Simulation summary

| crystal | symmetry | system | theory | remark | result | measured |
|---|---|---|---|---|---|---|
| spinel CdAl₂S₄ | Fd3̄m | - | WC | - | volume per atom 19 A^3/atom | CdAl2S4 (I-4): volume = 22.82 Å³/atom (diffraction) |
| ordered Ga₀.₅Al₀.₅As | Cm | -0.8% uniaxial strain along [100] | DFT (PBEsol) | - | maximum distance from Al to its first-shell neighbors 2.459 Å; avg. transverse strain ε_T 0.177 % | - |
| InSbSe₃ | R3m | -1.5% biaxial strain in the (0001) plane | rVV10 | without LO-TO splitting | highest optical phonon frequency at Γ 198 cm^-1 | - |
| AgPb₄O₄Cl | P4/n | - | DFT-LDA | - | calculated electronic band gap 2.1 eV | - |
| SnO₂ | - | two-dimensional crystal | DFT (r2SCAN) | - | ionization energy 8.7 eV | - |
| Ge2Si9C | P3m1 | +0.8% biaxial strain in the (0001) plane | GFN1-xTB (tight binding) | - | density of states N(E) averaged over approximately E_F ± 0.4 eV 0.161 states/eV per atom; strain energy 1.659 meV/atom; average in-plane stress (tensile positive) 1.522 GPa | - |
| cubic NaTaO₃ | Pm3̄m | +2% biaxial strain in the (001) plane | HSE06@PBE | - | calculated electronic band gap 4.0 eV | unstrained NaTaO3 (orthorhombic perovskite, Pnma): band gap = 4.0 eV |
| Fe₂OS | R3m | - | DFT (PBE) | - | calculated electronic band gap 0.0 eV | - |
| MnNbS₄ | P6̄m2 | - | PBE+D3(BJ) | not the ground state | magnetization M 0.2 Bohr magnetons per atom | - |
| HfRuBi | P6̄2m | at 2 GPa | DFT (PBE) | - | density of states N(E) averaged over approximately E_F ± 0.2 eV 0.605 states/eV per atom | - |
| MgZn₂O₃ | Cc | - | DFT (PBEsol) | - | ΔE relative to the Imm2 configuration -0.036 meV/atom | - |
| tetragonal LaNbO₄ | - | -3% biaxial strain in the (001) plane | DFT (PBEsol) | - | ε_⊥ (normal to the (001) plane) 2.977 % | - |